Calculated properties

SevenNet-l3i5 (machine-learned potential) run on MgGe2O5 (space group Cmcm) finished: average volume per atom = 11 Å³/atom
BEEF-vdW run on monoclinic LaSeO3H (space group P21/m, monoclinic) finished: average volume per atom = 20 Å³/atom
BEEF-vdW run on tetragonal V2Co (space group I4/mcm, tetragonal) finished: average volume per atom = 13 Å³/atom
HSE run on Rh5Al (space group P4/mmm) finished: average volume per atom = 13 Å³/atom
SevenNet-l3i5 (machine-learned potential) run on B11 TiCu finished: average volume per atom = 14 Å³/atom [experiment: volume = 14.22 Å³/atom (diffraction)]
r2SCAN+D4 run on tetragonal ordered Cs0.5Rb0.5InO2 (space group I-4, tetragonal) finished: average volume per atom = 20 Å³/atom
GGA-PBEsol run on orthorhombic ZrIrCu (space group Cmcm, orthorhombic) finished: average volume per atom = 16 Å³/atom
PET-OMAD-S (machine-learned potential) run on tetragonal HfNb2Mo (space group P4/mmm, tetragonal) finished: average volume per atom = 18 Å³/atom
r²SCAN run on tetragonal ordered In0.6Al0.4P (space group I-4m2, tetragonal), -2% (001) biaxial strain finished: average volume per atom = 23 Å³/atom
PET-MAD-S 1.6 (machine-learned potential) run on hexagonal CdPbSSe (space group P-6m2, hexagonal) finished: average volume per atom = 25 Å³/atom
MS-B86bl run on orthorhombic CaPbZr2O6 (space group Imm2, orthorhombic) finished: average volume per atom = 14 Å³/atom
r²SCAN run on monoclinic ordered Ga0.5Al0.5P (space group C2/m, monoclinic) finished: average volume per atom = 21 Å³/atom
LDA run on NiAl4Ga (space group P4/mmm) finished: average volume per atom = 16 Å³/atom
r2SCAN+D3(BJ)-ATM+SOC run on tetragonal ordered NaIn0.5Ga0.5Te2 (space group I-42m, tetragonal) finished: average volume per atom = 36 Å³/atom
GGA-PBEsol run on In3S (space group R-3m) finished: average volume per atom = 24 Å³/atom
PET-OMAD-S (machine-learned potential) run on monoclinic V3Zn6Al2Ga (space group C2/m, monoclinic), pressurized to 6 GPa finished: average volume per atom = 13 Å³/atom
r²SCAN run on cubic AuIn (space group Pm-3m, cubic) finished: average volume per atom = 21 Å³/atom
MEAM (force field) run on 27R-SiC, under uniaxial strain of -1.5% in the [1-100] direction finished: average volume per atom = 10 Å³/atom [experiment: unstrained SiC (27-layer polytype, R3m): volume = 10.34 Å³/atom (diffraction)]
OFR2 run on cubic TaNi3 (space group Pm-3m, cubic) finished: average volume per atom = 12 Å³/atom [experiment: TaNi3 (Pmmn): volume = 12.34 Å³/atom (diffraction)]
r²SCAN run on orthorhombic ordered Ga0.5Al0.5N (space group Pmn21, orthorhombic), -3% (001) biaxial strain finished: average volume per atom = 10 Å³/atom
LDA run on scheelite-type KTcO4 finished: average volume per atom = 15 Å³/atom [experiment: volume = 16.99 Å³/atom (diffraction)]
GGA-PBEsol run on scheelite-type SrMoO4 (space group I41/a) finished: average volume per atom = 14 Å³/atom [experiment: volume = 14.71 Å³/atom (diffraction)]
HSE03 run on hexagonal PdZn5 (space group P-62m, hexagonal) finished: average volume per atom = 14 Å³/atom
r²SCAN run on trigonal CaMgS2O8 (space group P-3m1, trigonal) finished: average volume per atom = 12 Å³/atom
GGA-PBEsol run on MgZn2Se3 (space group Imm2) finished: average volume per atom = 24 Å³/atom
GGA-PBEsol run on monoclinic PdPt (space group C2/m, monoclinic) finished: average volume per atom = 15 Å³/atom
r²SCAN run on rhombohedral Pb4CdSTe4 (space group R-3m, rhombohedral), pressurized to 4 GPa finished: average volume per atom = 29 Å³/atom
AM05 run on tetragonal Sr3Sc2O5S (space group P4/mmm, tetragonal), +2.25% (001) biaxial strain finished: average volume per atom = 16 Å³/atom
LDA run on trigonal ordered CsSnP0.5Sb0.5 (space group P3m1, trigonal) finished: average volume per atom = 35 Å³/atom
MACE-MPA-0 (machine-learned potential) run on Mg2Zn3O5 (space group R3m) finished: average volume per atom = 12 Å³/atom
GGA-PBEsol run on orthorhombic Mn3Pb (space group Cmcm, orthorhombic) finished: average volume per atom = 14 Å³/atom
HSE run on rhombohedral PdPtH6 (space group R-3, rhombohedral) finished: average volume per atom = 9 Å³/atom